Formula; Space group; System; experiment; Functional; Bulk elastic modulus [GPa]
Al3B5Si; Amm2, No. 38; -; -; PET-MAD-S 1.6 (machine-learned potential); 161
Ge2PbSn; P-4m2, No. 115; -; -; PBEsol; 47
In3Ag5; Pm; -; -; SevenNet-0 (machine-learned potential); 66
Ge2O8SiSn; Cmm2, No. 35; -; -; LDA; 253
ScAlO3; R3; R3 order with 50% unlike pairs; ScAlO3 (Pnma): bulk modulus 218 GPa (isothermal equation of state from diffraction to 5.2 GPa); SevenNet-0 (machine-learned potential); 195
AlIn3Sb4; P3m1, No. 156; -; -; PET-OMAD-S (machine-learned potential); 43
B13Ge2; R-3m, No. 166; -; -; PBE; 151
BaCl2; Fm-3m; on the lattice of SrCl2; unstrained BaCl2 (Pnma): bulk modulus 47.2 GPa; PBE; 54
IrSi2Ti; Pmmm, No. 47; -; -; PET-OMat-S (machine-learned potential); 176
SbScSe2Te; R3m, No. 160; -; -; PET-OMAD-S+D3(BJ) (machine-learned potential); 44
Al2CeLaSn2; P-6m2, No. 187; -; -; PET-OMat-S (machine-learned potential); 56
BiFe2O6Ti; R3, No. 146; -; -; CHGNet 0.3.0 (machine-learned potential); 111
HgMg2Pt; P6_3/mmc, No. 194; -; -; PET-OMAD-S (machine-learned potential); 86
A15 GeMo3; Pm-3n, No. 223; -; -; PET-OMat-S (machine-learned potential); 227
Mg2SnSiO6; R3; -; -; PBE; 155
fcc Th; -; initial structure: fcc; bulk modulus 57.7 GPa (cubic, 298 K); r²SCAN; 51